Simulation summary

DFT-r2SCAN run on rhombohedral Ti4C3O [R-3m] finished: plasma frequency = 3.8 eV, ⟨v_F²⟩^(1/2) = 0.39 ×10⁶ m/s, electron–phonon coupling-weighted log-average phonon energy ħω_log = 36 meV, Allen–Dynes root-mean-square phonon frequency ω2 = 45 meV, λ⟨ω²⟩ = 1200 meV², phonon energy at which the cumulative electron-phonon coupling λ(ω) reaches half its total = 34 meV
DFT-PBEsol run on MgCu2-type ZrFe2 finished: ħω_p (majority spin) = 2.7 eV, N(EF) for majority spin = 0.29 per eV per atom, λep for majority-spin carriers = 0.24, electron–phonon transport coupling constant λtr for majority-spin carriers = 0.25, ωp for minority-spin electrons = 2.6 eV, minority-spin density of states at the Fermi level = 0.46 per eV per atom
DFT-r2SCAN run on hexagonal LaPdAu4 [P-6m2] finished: plasma frequency along the a axis = 3.8 eV, c-axis plasma frequency = 6.0 eV
PBEsol + SOC run on orthorhombic CaBi2 [Cmcm] finished: plasma frequency = 3.3 eV, ⟨v_F²⟩^(1/2) = 0.56 ×10⁶ m/s, total density of states at EF (spin up + spin down) = 0.40 per eV per atom, electron–phonon coupling constant λ = 0.54, transport e-ph coupling strength (λtr) = 0.57, phonon energy at which the cumulative transport electron-phonon coupling reaches half its total = 7.6 meV; vs measured: electron–phonon coupling constant = 0.59 (orthorhombic ZrSi2 type, single crystal, by McMillan's formula, specific heat with McMillan formula)